Computed values

We ran DFT (r2SCAN) on MnNi15Ge4 [P4/mmm] and found that its volume per atom is 11.1 Å³/atom. When Zr6RhGa [R-3] is calculated with DFT (r2SCAN), the volume per atom is 20.4 Å³/atom. When TiAl12 [Im-3] is calculated with DFT (r2SCAN), the volume per atom is 16.9 Å³/atom. When PbNiUO6 [P312] is calculated with r²SCAN+U, the volume per atom is 12.8 Å³/atom. When Rb3Ce2YSe6 [C2/m] is calculated with r²SCAN+rVV10, the volume per atom is 32.0 Å³/atom. We ran DFT (r2SCAN) on Sm₃SbO₃ [C2/m, #12] and found that its volume per atom is 20.0 Å³/atom. As measured, Sm3SbO3 (C2/m) has a volume of 19.74 Å³/atom (293 K, diffraction). We ran r²SCAN+rVV10 on LiBaLaCl6 [P-31c] and found that its volume per atom is 30.2 Å³/atom. When Cu2Au8Al3 [Cmmm] is calculated with DFT (r2SCAN), the volume per atom is 17.1 Å³/atom. We ran r²SCAN+rVV10 on C9H9F3N4O4 [P-1] and found that its volume per atom is 9.2 Å³/atom. We ran DFT (r2SCAN) on LaRh₂Ga₂ [I4/mmm, #139] and found that its volume per atom is 18.8 Å³/atom. We ran r²SCAN+rVV10 on Ca6Sb2AsP [P21/c] and found that its volume per atom is 31.0 Å³/atom. When Cs₂TlGaF₆ [Fm3̄m, #225] is calculated with DFT (r2SCAN), the volume per atom is 19.2 Å³/atom. When CsRbSnTe₂Se [C2/m, #12] is calculated with r²SCAN+rVV10, the volume per atom is 43.1 Å³/atom. We ran DFT (r2SCAN) on Co₄PtGa₅ [P4/mmm, #123] and found that its volume per atom is 12.3 Å³/atom. We ran DFT (r2SCAN) on manganese selenide [R3̄m, #166] and found that its volume per atom is 19.8 Å³/atom. In experiments on MnSe (P63mc), the volume is 24.70 Å³/atom (diffraction). We ran DFT (r2SCAN) on Zr₂PtAl₃ [R3̄m, #166] and found that its volume per atom is 17.2 Å³/atom. When Sr₂PtRuO₆ [C2/m, #12] is calculated with DFT (r2SCAN), the volume per atom is 12.4 Å³/atom. We ran r²SCAN+rVV10 on ordered In₀.₇₅Ga₀.₂₅Bi [P4̄3m, #215] and found that its volume per atom is 32.3 Å³/atom. When CaGdCuTe₃ [Cmcm, #63] is calculated with r²SCAN+rVV10, the volume per atom is 28.4 Å³/atom. We ran r²SCAN+U on FrScCr₂O₈ [P3̄, #147] and found that its volume per atom is 18.6 Å³/atom. When Sr2NpTiO6 [C2/m] is calculated with r²SCAN+U, the volume per atom is 13.9 Å³/atom. When Cs2Na2CeSe4 [C2/m] is calculated with r²SCAN+rVV10, the volume per atom is 32.0 Å³/atom. We ran r²SCAN+rVV10 on LaAgTe₂ [P2₁/c, #14] and found that its volume per atom is 29.7 Å³/atom. We ran DFT (r2SCAN) on MgPdAu₆ [P6̄m2, #187] and found that its volume per atom is 17.1 Å³/atom.